- BaMn₂Sb₂ (barium manganese antimonide) (I4/mmm): rev-vdW-DF2 formation energy -0.41 eV/atom
- FeGe(OH)6 (P1): B3LYP spin moment of Fe 3.51 μB
- Cs₂Hg₆S₇ (cesium mercury sulfide) (P4₂nm), geometry from r2SCAN plus rVV10 nonlocal correlation: G0W0 from r²SCAN calculated least direct gap 1.73 eV [observed: band gap 1.63 eV (tetragonal)]
- EuVO₄ (europium vanadium oxide) (I4₁/amd): optB88-vdW formation energy -2.99 eV/atom
- chalcopyrite AgInSe₂, geometry from r2SCAN plus rVV10 nonlocal correlation: HISS calculated band gap 1.31 eV [observed: band gap 1.19 eV (optical transmission edge)]
- C15 YIr2 (Fd-3m): HSE06+D3 formation energy -0.89 eV/atom [observed: formation enthalpy -178 kJ/mol (give or take 0.029, by direct-synthesis calorimetry)]
- B2 ZrRu: revTPSS lattice constant a 3.242 Å [observed: a = 3.253 Å (diffraction)]
- Ni3P (I-4): optB86b-vdW spin moment of Ni 0.00 μB
- CdSb (cadmium antimonide) (Pbca): HSE06 calculated least direct gap 0.77 eV
- Ba1 N6 (P2₁/m): r2SCAN cohesive energy 4.63 eV per atom
- CaMgSiO₄ olivine: BLYP isotropic shear modulus 53.2 GPa, isotropic Young's modulus 135 GPa, isotropic Poisson's ratio 0.265, elastic constant C11 140 GPa, elastic constant C12 66.5 GPa, elastic constant C13 50.5 GPa [observed: shear modulus 55.2 GPa (monticellite (olivine), single crystal, 298 K, isotropic average)]
- CoTiO₃ (cobalt titanium oxide) (R-3), r2SCAN+U relaxed structure: LC-ωPBE calculated least direct gap 9.22 eV
- Zr₂Ag intermetallic (I4/mmm): PBEsol lattice constant a 3.211 Å, lattice constant c 11.966 Å [observed: a = 3.253 Å (C11b)]
- BaMnF4 (Cmc21): RPBE lattice constant a 4.314 Å, lattice constant b 15.847 Å, lattice constant c 6.177 Å [observed: a = 4.22 Å (on the paper's own axes)]
- Ni3Si (Pm-3m): RPBE bulk modulus 199 GPa
- Aurivillius-phase SrBi₂Nb₂O₉ (Cmc2₁): B3LYP calculated least direct gap 4.31 eV [observed: band gap 3.43 eV (powder, UV-visible absorption edge)]